Computed values

DFT-PBEsol run on CsBr₂ [C2/m], at the lattice parameters of FrBr₂ (remark: without LO-TO splitting) finished: highest Γ-point phonon frequency = 224 cm-1
DFT-HSE06 run on 1T-manganese diselenide [P-3m1] finished: D(E) averaged from about 0.2 eV below to about 0.2 eV above E_F = 0.245 states/eV per atom, spin polarization near the Fermi level = 93.59 %, maximum local spin moment = 3.776 Bohr magnetons [lab value: MnSe2 (cubic, Pa-3): ordered moment 5 μB (for Mn, 4.2 K)]
PET-MAD-S 1.6 (machine-learned potential) run on YZrIn₄ [F-43m] (remark: without LO-TO splitting) finished: highest Γ-point phonon frequency = 240 cm-1
DFT-PBEsol run on Sr₂HfS₄ [I4/mmm] (remark: doubtful) finished: mean electronic dielectric constant ε_∞ = 7.446, polarization-averaged long-wavelength refractive index = 2.729
r2SCAN+SOC run on α-tantalum metal, +2.4% [111] uniaxial strain finished: atomic volume = 18.2 Å^3/atom [lab value: unstrained Ta (Im-3m): volume 18.06 Å³/atom (diffraction)]
PET-OMat-S+D3(BJ) (machine-learned potential) run on Si3GeTe4I4 [P1], -0.75% biaxial strain in the (010) plane finished: strain energy E_s = 0.417 meV/atom, mean in-plane normal stress in the tension-positive convention = -0.256 GPa
DFT-PBEsol run on Mg3Pb4S7 [R-3m], +2.25% uniaxial strain along [0001], other dimensions held finished: lowest zone-center optical phonon frequency (negative if imaginary) = 30.02 cm-1
HSE12 run on ZnMn₄S₂Te₃ [R3m] finished: maximum local spin moment = 4.683 Bohr magnetons
DFT-r2SCAN run on RbSnInBr₄Cl₂ [C2], (001) in-plane biaxial strain of -2.4%, no out-of-plane cell relaxation finished: strain energy E_s = 5.694 meV/atom, mean in-plane normal stress in the tension-positive convention = -1.064 GPa
r2SCAN+D4 run on LiThNSe [R-3m] finished: ε_s = 15.9
DFT-r2SCAN run on MgScIrPt [F-43m] finished: atomic volume = 16.1 Å^3/atom
SevenNet-0 (machine-learned potential) run on BaMnP [P4/nmm] finished: bulk modulus B = 27 GPa
DFT-HSE06 run on ordered In₀.₈Al₀.₂P₀.₆Sb₀.₄ [Imm2] finished: atomic volume = 28.0 Å^3/atom
DFT-r2SCAN run on ordered Cs₀.₂₅K₀.₇₅H [I4/mmm], +0.8% equibiaxial strain in (001) finished: lowest zone-center optical phonon frequency (negative if imaginary) = 55.44 cm-1, mean electronic dielectric constant ε_∞ = 2.660, polarization-averaged long-wavelength refractive index = 1.631, birefringence (n_e − n_o) = -0.009
MACE-MPA-0 (machine-learned potential) run on ThCr2Si2-type BaZn₂P₂ finished: formation energy from the elements = -0.66 eV per atom
vdW-DF run on MgAgInTe₃ [Cm] (remark: doubtful: the gap is so narrow that the bands may be inverted) finished: electron band mass = 0.07 mₑ
DFT-r2SCAN run on BeCd3S2Se2 [R3m], +0.5% biaxial strain in the (10-10) plane finished: strain energy E_s = 0.347 meV/atom, mean in-plane normal stress in the tension-positive convention = 0.459 GPa
DFT-r2SCAN run on Mg3ZnCd [Imm2], at 2 GPa finished: lowest zone-center optical phonon frequency (negative if imaginary) = 39.98 cm-1
DFT-r2SCAN run on ordered Ba₀.₅Ca₀.₅ [Pm-3m] (remark: without LO-TO splitting) finished: highest Γ-point phonon frequency = 126 cm-1
SOGGA run on ZrTa₃Ge₂ [Fmm2] finished: D(E) averaged from about 0.2 eV below to about 0.2 eV above E_F = 0.557 states/eV per atom
N12 run on chalcopyrite AGS [I-42d], -1.5% [001] uniaxial strain finished: strain energy E_s = 0.617 meV/atom, σ (uniaxial, tension positive) = -0.540 GPa
DFT-r2SCAN run on FeCo₅ [P-62m] finished: lowest zone-center optical phonon frequency (negative if imaginary) = -245.6 cm-1
TM run on Pb3HgTe4 [Pm] (remark: doubtful: it includes the strain energy of another functional's geometry) finished: formation energy from the elements = -0.14 eV per atom
DFT-PBEsol run on Ca₂CuO₂Cl [R-3m] finished: Hill shear modulus = 25.20 GPa, E_VRH = 67.09 GPa, stiffness matrix element C11 = 105.2 GPa, stiffness matrix element C12 = 52.89 GPa, stiffness matrix element C13 = 41.34 GPa